DFT results

Crystal	Symmetry	Case	experimental value	Theory	Remark	Result
Nb2TaN3	Amm2	uniaxially strained by +1% along [100]	-	DFT-PBEsol	-	density of states within about 0.4 eV of the Fermi energy 0.196 states/eV per atom
VNaO2	C2/m	-	ordered moment = 0.98 μB (powder, for V)	vdW-DF	-	density of states within about 0.4 eV of the Fermi energy 0.521 states/eV per atom; maximum spin magnetic moment on a single atom 1.593 Bohr magnetons
Si8C5Ge3	Pm	under 5 GPa pressure	-	GFN1-xTB (tight binding)	doubtful: it relaxed to a cell whose proportions differ from the given one's by over 8%	density of states within about 0.4 eV of the Fermi energy 0.179 states/eV per atom
Ti3C2Ge	P63/mmc	-	-	r2SCAN+D3(BJ)	-	density of states within about 0.4 eV of the Fermi energy 0.298 states/eV per atom
Zn2Ti3TaSi2	Fmm2	-	-	optB88-vdW	-	density of states within about 0.4 eV of the Fermi energy 0.644 states/eV per atom
WMoTe4	P21/m	+1.5% shear strain between [100] and [010]	-	PBE+D3(BJ)	-	density of states within about 0.4 eV of the Fermi energy 0.334 states/eV per atom; strain energy 0.910 meV/atom; shear stress σs 0.802 GPa
Ti4ZrHfN6	C2/m	uniaxially strained by +0.8% along [001]	-	DFT-PBEsol	-	density of states within about 0.4 eV of the Fermi energy 0.370 states/eV per atom; strain energy 0.847 meV/atom; σ_uniaxial (tensile > 0) 3.284 GPa
Si	C2/m	at 10 GPa	-	DFT-PBEsol	-	density of states within about 0.4 eV of the Fermi energy 0.364 states/eV per atom; ΔH relative to Pm-3m -34.64 meV/atom